According to DFT-HSE06, B2SbAs in Cm (+1% [100] uniaxial strain) has an average volume per atom of 15.8 Å3/atom.
According to DFT-PBEsol, YAlO3 perovskite (+2% isotropic strain within the (100) plane) has an average volume per atom of 10.4 Å3/atom. Measurements on unstrained YAlO3 (P63/mmc) find a volume of 12.34 Å³/atom (diffraction).
At the PET-OMat-S (machine-learned potential) level, Mn2Ga3 in P-3m1 shows an average volume per atom of 15.5 Å3/atom.
At the PET-OMAD-S (machine-learned potential) level, PbCd2STe2 in Imm2 (+1.5% isotropic strain within the (001) plane) shows an average volume per atom of 34.4 Å3/atom.